DFT-PBE predicts that α-Zr(0001) surface (7.8 Å thick layer) has a computed electronic band gap of 0.00 eV. In the lab, bulk Zr (P63/mmc) shows a band gap of 0 eV (a metal, no gap). DFT (LDA) predicts that delafossite AgAlO₂ (R-3m) has a computed electronic band gap of 1.49 eV. As measured, it has an optical gap of 3.6 eV (powder, diffuse reflectance). r2SCAN+rVV10+SOC gives a freestanding sheet of B₂CTe (R3m) (N = 2 layers) a computed electronic band gap of 0.00 eV. HSE06@PBE gives cinnabar-type HgSe(10-10) surface (9.8 Å thick layer) a computed electronic band gap of 1.94 eV. As measured, bulk HgSe (F-43m) has a band gap of 0.0 eV (zero-gap material). revPBE+D3(BJ) gives AuCd₂CuPb₂ (F222) a computed electronic band gap of 0.00 eV. r2SCAN+D3(BJ) gives rock-salt SSr (Fm-3m) a computed electronic band gap of 2.87 eV. In experiments on it, the band gap is 4.1 eV (298 K). HSE03 gives ordered GaP₀.₂₅As₀.₇₅ (R3m) a computed electronic band gap of 1.13 eV. When GaP0.25As0.75 (alloy, F-43m) is measured, the band gap is 1.72 eV (film, photoluminescence). DFT-PBEsol gives ordered Sc₀.₅In₀.₅N (P-4m2) a computed electronic band gap of 1.14 eV. DFT-HSE06 predicts that ordered Si₀.₃₇₅Ge₀.₆₂₅ (P-43m) has a computed electronic band gap of 1.03 eV. HSE06@PBE predicts that antifluorite Na₂Te(311) surface (8.7 Å thick layer) has a computed electronic band gap of 2.04 eV. DFT-HSE06 gives ordered Mo₀.₅W₀.₅O₃ (P4mm) a computed electronic band gap of 1.19 eV. DFT-PBE gives Au₃BaGa₂ (P-3m1) a computed electronic band gap of 0.00 eV. DFT (LDA) gives a freestanding sheet of α-GeSe (1-layer slab) a computed electronic band gap of 1.09 eV. When GeSe (Pnma) is measured, the band gap is 1.26 eV (nanostructure, 4 layers, diffuse reflectance). RPBE gives monoclinic CuF₂(001) surface (P2₁/c) (11.7 Å thick layer) a computed electronic band gap of 0.00 eV. DFT-PBE gives ordered In₀.₅Ga₀.₅AlO₃ (Cm) a computed electronic band gap of 2.45 eV. DFT-PBE gives a (11-20)-cut slab of AlMg (approximately 9 Å thick, {110} in cubic notation, with indium replacing the outermost magnesium) a computed electronic band gap of 0.00 eV. DFT-PBE predicts that the (110) surface of OsRuB4 (Pmm2) (7.3 Å film) has a computed electronic band gap of 0.00 eV. DFT-PBE predicts that TaW₄Y (F-43m) has a computed electronic band gap of 0.00 eV. HSE06@PBE predicts that ordered Hf₀.₅Zr₀.₅O₂(100) surface (Pmmn) (7.2 Å thick layer) has a computed electronic band gap of 5.48 eV. HSE06@PBE predicts that fluorite-type F₂Mg (Fm-3m) has a computed electronic band gap of 8.53 eV. As measured, F2Mg (P42/mnm) has a band gap of 12.4 eV (reflectance). PBE0@PBE predicts that corundum-type In₂O₃(0001) surface (R-3c) (4.9 Å thick layer) has a computed electronic band gap of 3.27 eV. In experiments on bulk In2O3 (corundum (α), R-3c), the optical gap is 3.7 eV. DFT-HSE06 predicts that the (010) surface of Sc2Sb2SeTe5 (Cm) (4.0 Å film) has a computed electronic band gap of 1.60 eV. DFT-PBEsol predicts that O₂Sn (P3₁21) has a computed electronic band gap of 1.70 eV. Experiment gives O2Sn (rutile, P42/mnm) a band gap of 3.5 eV. DFT-HSE06 gives a (11-20) film of In2SbBi (about 7 Å thick ({110} on the underlying cubic axes)) a computed electronic band gap of 0.65 eV. HSE06@PBE predicts that a freestanding sheet of Bi₃SbTe₆ (Pm) (N = 2 layers) has a computed electronic band gap of 0.77 eV. MS2 predicts that alpha-cristobalite O₂Si has a computed electronic band gap of 6.09 eV. In experiments on O2Si (quartz, P3121), the band gap is 9.0 eV (approximate). DFT (LDA) gives CaPbI4 (P2/m) a computed electronic band gap of 2.68 eV. DFT-PBE predicts that the (001) surface of MgTiN2 (Pnma) (10.7 Å film) has a computed electronic band gap of 1.23 eV. DFT (LDA) predicts that ordered Ga₀.₅Al₀.₅P₀.₅Sb₀.₅(11-20) surface (R3m) (6.3 Å thick layer) (remark: doubtful: so small a gap may close between the k-points) has a computed electronic band gap of 0.05 eV. DFT-PBEsol gives C₂Cr₂TiW (P4mm) a computed electronic band gap of 0.00 eV. WC predicts that CdHgTe₃Zn(010) surface (Imm2) (4.5 Å thick layer) has a computed electronic band gap of 1.97 eV. DFT-HSE06 predicts that LaO₃Y(001) surface (C2/m) (22.9 Å thick layer) has a computed electronic band gap of 4.74 eV.